First-principles data

1. potassium iron sulfide (KFe₂S₃) in Cmcm: DFT (r2SCAN) atomic volume 24.8 A^3/atom [expt.: volume 22.51 Å³/atom (diffraction)]
2. europium zinc silicide (EuZn₂Si₂) in I4/mmm: DFT (r2SCAN) incompressibility 76 GPa
3. Fe₂MnO₂F₄ in Pbcn: r²SCAN+U atomic volume 11.4 A^3/atom
4. lithium iron sulfide (Li₂Fe₅S₈) in P2: DFT (r2SCAN) atomic volume 20.1 A^3/atom
5. AgCs₂IBr₂ in Pnma: HSEsol calculated energy band gap 3.89 eV [expt.: band gap 3.53 eV (powder, UV-vis absorption)]
6. radium magnesium molybdenum oxide (Ra₂MgMoO₆) in R3̄m: r²SCAN+rVV10 magnetic moment per atom 0.00 μ_B/atom
7. lutetium magnesium ruthenium oxide (LuMg₂RuO₆) in P1: DFT (r2SCAN) magnetic moment per atom 0.00 μ_B/atom
8. MgB₂C₂ in Pmma: DFT (r2SCAN) incompressibility 171 GPa
9. manganese rhodium telluride (Mn₄Rh₃Te₄) in P4̄3m: DFT (r2SCAN) maximum atomic magnetic moment μ_max 4.15 μB, magnetic polarization J 0.89 T, absolute value of the spin polarization at EF 79 %, energy of the lowest non-ferromagnetic order relative to the ferromagnetic state 64 meV per magnetic atom
10. intermetallic Hf₂FeBe in Fm3̄m: DFT (r2SCAN) E_form -0.09 eV/atom
11. Zn2Si2As3P in C2: DFT (r2SCAN) high-frequency dielectric constant ε∞ (r2SCAN) 10.59
12. yttrium indium selenide (YInSe₂) in R3̄m: hybrid DFT (HSE06) calculated lowest direct bandgap 2.06 eV
13. silver calcium fluoride (AgCaF₅) in C2/c, without spin polarization: DFT (r2SCAN) density 3.75 g cm⁻³, cohesive energy of the solid 3.80 eV/atom
14. CaAl2Si2-type Cd₂BaAs₂: DD-RSH-CAM with spin-orbit coupling calculated energy band gap 0.93 eV [expt.: band gap 0.73 eV (powder, photoluminescence)]
15. CrScSi₂S₆ in P2/c: DFT (PBE) density 2.47 g cm⁻³, ΔE vs. competing phases 68 meV/atom, cohesive energy of the solid 4.49 eV/atom
16. barium nickel oxide (BaNiO₂) in I4̄2d: r²SCAN+U E_form -1.87 eV/atom
17. stannite Cu2CdSnSe4 in I-42m: DFT (r2SCAN) E_form -0.45 eV/atom
18. potassium sodium gallium phosphide (K₂NaGaP₂) in Ibam: r²SCAN+rVV10 density 2.59 g cm⁻³, ΔE vs. competing phases -50 meV/atom, cohesive energy of the solid 2.79 eV/atom [expt.: density 2.521 g/cm³ (orthorhombic, X-ray density)]
19. CuBeScTe3 in R3m: DFT (r2SCAN) magnetic moment per atom 0.00 μ_B/atom
20. BaS2O7 in P-1: DFT (PBE) atomic volume 21.6 A^3/atom
21. Fe3Co4NiGa2 in R3m: DFT (PBEsol) atomic volume 11.2 A^3/atom
22. silver copper bromide (AgCuBr₄) in C2/c: rev-vdW-DF2 E_form -0.25 eV/atom
23. Cs2BaSnTe4 in I-42m: DFT (r2SCAN) E_form -1.16 eV/atom
24. zirconium beryllium hydride (ZrBe₂H) in P6̄m2: DFT (PBE) G 96 GPa, Young's modulus (Y) 231 GPa